CuPt-ordered In2AsSb [R3m] by PET-OMAD-S (machine-learned potential) → average volume per atom 31.4 A^3/atom
Sr2NbRuO6 [P4/mbm] by DFT-LDA → average volume per atom 12.1 A^3/atom
CN₂Ta₂W [Amm2, No. 38] by GGA-PBE → average volume per atom 10.8 A^3/atom
AlPPb₂S₆ [Fm3̄m, No. 225] by GGA-PBEsol → average volume per atom 19.6 A^3/atom
Cl₁₂Cs₄HfSn [R3̄m, No. 166], (101̄0) biaxial strain, ε = +1.5% by PET-OMat-S (machine-learned potential) → average volume per atom 35.2 A^3/atom
Li₃PS₄ [I4̄2m, No. 121] by r2SCAN meta-GGA → average volume per atom 19.5 A^3/atom
Cd₂SSe [R3̄m, No. 166] by GGA-PBEsol → average volume per atom 20.9 A^3/atom
HfO₆RuSr₂ [P4/mcc, No. 124] by GGA-PBE → average volume per atom 13.2 A^3/atom
CIn₂Te [R3m, No. 160] by PET-MAD-S 1.6 (machine-learned potential) → average volume per atom 24.8 A^3/atom
Ba₂O₆TiZr [P4/mmm, No. 123], -1.5% uniaxial deformation along [001] by GGA-PBE → average volume per atom 14.2 A^3/atom
GaInN₂ [P3m1, No. 156], (112̄0) biaxial strain, ε = +3% by GFN1-xTB (tight binding) → average volume per atom 15.5 A^3/atom
hexagonal-diamond Ge [P6₃/mmc, No. 194], (101̄0) biaxial strain, ε = +3.6% by GGA-PBE → average volume per atom 25.5 A^3/atom; vs experiment: unstrained Ge (Fd-3m): volume = 22.63 Å³/atom (298 K, diffraction)
FeMnTiV [P4mm, No. 99] by RPBE → average volume per atom 12.7 A^3/atom
GePbSSe [Pmc2₁, No. 26], (010) biaxial strain, ε = -1% by GGA-PBEsol → average volume per atom 23.3 A^3/atom
BaO₆SrTi₂ [P4/mmm, No. 123], 3 GPa by PBEsol+U → average volume per atom 12.2 A^3/atom
AlGa₂InN₃P [Pm, No. 6], (001) biaxial strain, ε = -1% by SevenNet-0 (machine-learned potential) → average volume per atom 14.4 A^3/atom
Ba₂CdGeO₅ [Pmm2, No. 25] by MACE-MPA-0 (machine-learned potential) → average volume per atom 17.6 A^3/atom
PbSiC2 [P3m1] by r2SCAN+rVV10 → average volume per atom 14.0 A^3/atom
CdZnSnGeO6 [R3] by GGA-PBEsol → average volume per atom 11.4 A^3/atom
TaS2 [R-3m], -0.5% biaxial strain in the (0001) plane by vdW-DF-C09 → average volume per atom 18.4 A^3/atom; vs experiment: unstrained TaS2 (Fmm2): volume = 35.06 Å³/atom (diffraction)
AsTi [Fm3̄m, No. 225] by GGA-PBEsol → average volume per atom 16.8 A^3/atom
ScTaH2 [Pmmm], -0.75% biaxial strain in the (001) plane by GGA-PBEsol → average volume per atom 11.1 A^3/atom
Cu₂GaInSe₄ [I4̄2m, No. 121], +2.25% uniaxial deformation along [001] by SevenNet-l3i5 (machine-learned potential) → average volume per atom 24.1 A^3/atom
Ir₂NbO₈Ti [Cmmm, No. 65], 4 GPa by r2SCAN meta-GGA → average volume per atom 10.9 A^3/atom
AgCuS [Pnma, No. 62], +0.5% uniaxial deformation along [010] by GGA-PBE → average volume per atom 18.6 A^3/atom; vs experiment: unstrained AgCuS (Pmc21): volume = 17.58 Å³/atom (13 K, diffraction)
HfWCN [R3m] by MACE-MPA-0 (machine-learned potential) → average volume per atom 11.1 A^3/atom
TiNb4C2N3 [R-3m] by GGA-PBEsol → average volume per atom 10.6 A^3/atom
CaPbTi2O6 [P4mm], +1.2% uniaxial strain along [110] by DFT-LDA → average volume per atom 11.6 A^3/atom
α-Sn [Fd3̄m, No. 227] by r2SCAN meta-GGA → average volume per atom 35.4 A^3/atom; vs experiment: volume = 34.19 Å³/atom (diffraction)
Rb2KInF6 [Fm-3m] by PET-OMat-S (machine-learned potential) → average volume per atom 20.1 A^3/atom; vs experiment: volume = 18.78 Å³/atom (298 K, diffraction)
Ba₃CoMnO₆ [R3̄c, No. 167] by PBE+U → average volume per atom 14.9 A^3/atom
CrMoO6 [P4/mmm] by CHGNet 0.3.0 (machine-learned potential) → average volume per atom 13.1 A^3/atom